| Crystal | Symmetry | Theory | Theoretical band gap [eV] | observed |
|---|---|---|---|---|
| MgZr<sub>3</sub> intermetallic | Cmcm | r²SCAN | 0.00 | - |
| T2-MgAl<sub>2</sub>C<sub>2</sub> | P-3m1 | r²SCAN | 2.12 | - |
| alpha-gallium germanium telluride | - | HSE06+D3 | 0.68 | - |
| CuCdAuSiTe<sub>4</sub> | I-4 | HSE | 0.91 | - |
| Rb3Nb(O2)4 | I-42m | DD-r2SCANH with spin-orbit coupling | 7.02 | - |
| orthorhombic barium disilicide | Pnma | G0W0 with spin-orbit coupling | 1.45 | band gap = 1.3 eV |
| chalcopyrite magnesium silicon arsenide | - | HSE | 1.81 | optical gap = 1.83 eV (at an unstated temperature) |
| GdMoO<sub>4</sub>Cl | C2/m | r2SCAN+U | 3.10 | - |
| Te<sub>4</sub>O<sub>9</sub> | R-3 | HSE | 3.57 | - |
| perovskite lutetium nickelate | Pnma | r²SCAN | 0.28 | - |
| copper gold sulfide (CuAuS) | Pbcm | HSE | 1.96 | - |
| potassium copper zirconium selenide (KCuZrSe<sub>3</sub>) | Cmcm | HSE | 1.02 | band gap = 0.9 eV (powder, diffuse reflectance) |
| ZrOTe | P4/nmm | DD-RSH-CAM with spin-orbit coupling | 1.06 | - |
| CdAlSbS | Pmn2<sub>1</sub> | HSE | 1.44 | - |
| cadmium beryllium sulfide (CdBeS<sub>2</sub>) | Pna2<sub>1</sub> | DD-RSH-CAM with spin-orbit coupling | 4.13 | - |
| KCu2TaS4 | Ama2 | an optimally tuned hybrid with spin-orbit coupling | 3.70 | - |